Calculated properties

According to DFT (r2SCAN), orthorhombic Al$_4$PAs$_2$Sb (Pmm2, No. 25) ((001)-plane biaxial strain: +3%) has a mean atomic volume of 24.4 Å3/atom. Experiment gives unstrained Pd2Si (P-62m) a volume of 13.94 Å³/atom (diffraction). At the DFT-PBEsol level, hexagonal dipalladium silicide (P$\bar{6}$2m, No. 189) (+2.4% uniaxial deformation along [1$\bar{1}$00]) shows a mean atomic volume of 13.9 Å3/atom. At the r2SCAN+rVV10 level, orthorhombic BaCaZr$_2$O$_6$ (barium calcium zirconium oxide) (Cmmm, No. 65) shows a mean atomic volume of 14.0 Å3/atom. According to PET-OMat-S (machine-learned potential), orthorhombic Au$_4$PbGeP$_4$ (Amm2, No. 38) has a mean atomic volume of 20.9 Å3/atom. When unstrained TiFe2Sn (Fm-3m) is measured, the volume is 14.01 Å³/atom (diffraction). At the PET-OMat-S (machine-learned potential) level, Heusler TiFe$_2$Sn ((001)-plane biaxial strain: -0.8%) shows a mean atomic volume of 13.7 Å3/atom. According to DFT-PBE, tetragonal Co-Ni-Cu compound CoNi$_2$Cu$_2$ (I4/mmm, No. 139) has a mean atomic volume of 11.3 Å3/atom. At the PBE+D3(BJ) level, orthorhombic magnesium silicon nitride ((010)-plane biaxial strain: -1.2%) shows a mean atomic volume of 10.4 Å3/atom. According to DFT-PBEsol, CdHgSTe (P3m1) (-0.5% biaxial strain in the (0001) plane) has a mean atomic volume of 29.5 Å3/atom. According to PET-OMAD-S (machine-learned potential), triclinic SnGeSi$_2$O$_8$ (P1, No. 1) ((001)-plane biaxial strain: -2.4%) has a mean atomic volume of 14.7 Å3/atom. At the PET-OMat-S (machine-learned potential) level, cubic Hf$_3$P$_4$ (hafnium phosphide) (I$\bar{4}$3d, No. 220) shows a mean atomic volume of 17.2 Å3/atom. At the SevenNet-0 (machine-learned potential) level, tetragonal La$_2$ScAlO$_6$ (lanthanum scandium aluminum oxide) (P4/mbm, No. 127) shows a mean atomic volume of 12.2 Å3/atom. According to MACE-MPA-0 (machine-learned potential), Pt3NiAl4 (R3) (-1.2% biaxial strain in the (0001) plane) has a mean atomic volume of 14.0 Å3/atom. According to PET-OMat-S (machine-learned potential), orthorhombic ZnGeH$_6$ (Imma, No. 74) has a mean atomic volume of 12.8 Å3/atom. According to DFT-PBE, ZrTaMn (Imma) has a mean atomic volume of 17.4 Å3/atom. At the SevenNet-l3i5 (machine-learned potential) level, orthorhombic HfMoSi (hafnium molybdenum silicide) (Pnma, No. 62) ((001)-plane biaxial strain: +1.5%) shows a mean atomic volume of 16.9 Å3/atom. According to MACE-MPA-0 (machine-learned potential), orthorhombic Ta$_2$SiGe (Pmmm, No. 47) (pressurized to 1.5 GPa) has a mean atomic volume of 16.2 Å3/atom.